DFT results

When the (010) face of BiSbSeTe₂ in #8 (8.5 Å film) is calculated with TPSS, the ionisation energy is 4.66 eV.

When the (001) surface of monoclinic HfO2 in P21/c (10.3 Å film) is calculated with DFT (PBE), the ionisation energy is 7.12 eV.

When the (100) face of Si₂CN₄ in #41 (13.8 Å film) is calculated with DFT (PBE), the ionisation energy is 6.58 eV.

When the (11-20) face of InGa₂SbAs₂ in #156 (6.4 Å film) is calculated with PBE+D3, the ionisation energy is 4.89 eV.

We ran r2SCAN+D3(BJ) on the (11-20) surface of Li5NCl2 in R-3m (7.2 Å film) and found that its ionisation energy is 3.54 eV.

We ran rev-vdW-DF2 on a sheet of WMoTe4 in C2/m (1 layer) and found that its ionisation energy is 5.00 eV.

We ran r2SCAN meta-GGA on the (100) face of Ga₂AlP₂As in #119 (5.9 Å film) and found that its ionisation energy is 5.53 eV.

When the (11-20) face of CuPt-ordered Al₀.₅Ga₀.₅As (4.0 Å film) is calculated with RPBE+D3, the ionisation energy is 5.20 eV.

When the (10-10) face of wurtzite zinc(II) sulfide (13.1 Å film) is calculated with DFT (PBEsol), the ionisation energy is 5.96 eV. In the lab, ZnS (phase not stated) shows an ionisation energy of 7.5 eV (photothreshold).

When a two-dimensional (2D) nanosheet of orthorhombic germanium monoselenide (1 layer) is calculated with rev-vdW-DF2, the ionisation energy is 4.68 eV. In experiments on GeSe (orthorhombic (GeS-type, Pnma)), the ionisation energy is 5.47 eV (photoemission).

When a two-dimensional (2D) nanosheet of TaWS₄ in #8 (1 layer) is calculated with MS2, the ionisation energy is 5.89 eV.

We ran DFT-LDA on a sheet of SnPtS4 in C2/m (2 layers) and found that its ionisation energy is 5.99 eV.

We ran r2SCAN meta-GGA on a two-dimensional (2D) nanosheet of antimony(III) phosphate and found that its ionisation energy is 6.99 eV.

When a two-dimensional (2D) nanosheet of SnHfO₃ in #148 (1 layer) is calculated with DFT-LDA, the ionisation energy is 5.70 eV.

We ran HSE06@PBE on a two-dimensional (2D) nanosheet of AsSbSe₂Te in #160 (2 layers) (remark: doubtful) and found that its ionisation energy is 5.30 eV.

When the (11-20) face of AgGaNBr in #160 (6.6 Å film) is calculated with r2SCAN meta-GGA, the ionisation energy is 5.89 eV.

We ran DFT (PBEsol) on the (010) surface of Y2HfGeO7 in Cm (13.9 Å film) and found that its ionisation energy is 5.68 eV.

We ran PBE+D3 on the (11-20) surface of PbSb2O6-type CaSb2O6 in P-31m (5.3 Å film) and found that its ionisation energy is 7.26 eV.

We ran HSE06@PBE on the (10-10) surface of In5GaP6 in P31m (6.2 Å film) and found that its ionisation energy is 5.81 eV.

We ran DFT (PBEsol) on the (11-20) surface of CuPt-ordered InAlP2 in R3m (6.1 Å film) and found that its ionisation energy is 5.47 eV.

When a (0001) film of Al2O3 (about 9 Å thick) is calculated with DFT (PBE), the ionisation energy is 6.65 eV.

We ran PBEsol+D3 on the (11-20) surface of In2AlP3 in P3m1 (4.1 Å film) and found that its ionisation energy is 5.60 eV.

We ran HSE06 hybrid DFT on the (11-20) face of ordered Hg₀.₅Zn₀.₅Se in #160 (8.3 Å film) and found that its ionisation energy is 6.12 eV.

When the (0001) face of corundum-type gallia (4.5 Å film) is calculated with DFT (PBEsol), the ionisation energy is 6.20 eV.

We ran HSE06 hybrid DFT on a sheet of Bi2Sb2S3Te3 (remark: doubtful) and found that its ionisation energy is 5.79 eV.

When the (0001) face of Rb₃Bi in #194 (5.8 Å film) is calculated with DFT (PBE), the ionisation energy is 2.16 eV.

When the (0001) face of hexagonal yttrium(III) oxide in #164 (11.8 Å film) is calculated with DFT (PBE), the ionisation energy is 6.33 eV.

When a two-dimensional (2D) nanosheet of SnBiSbTe₄ in #11 (2 layers) is calculated with HSE06@PBE, the ionisation energy is 4.86 eV.

We ran DFT-LDA on the (100) face of Ag₂GeS₃ in #36 (11.7 Å film) and found that its ionisation energy is 5.75 eV.

We ran DFT-LDA on a two-dimensional (2D) nanosheet of In₆Se₅S in #8 (2 layers) and found that its ionisation energy is 5.77 eV.

When a two-dimensional (2D) nanosheet of ordered PtSe₁.₂₅S₀.₇₅ is calculated with rSCAN (remark: doubtful), the ionisation energy is 6.10 eV.

We ran HSE06@PBE on the (11-20) face of rhombohedral BiAlO₃ in #161 (5.4 Å film) and found that its ionisation energy is 6.13 eV.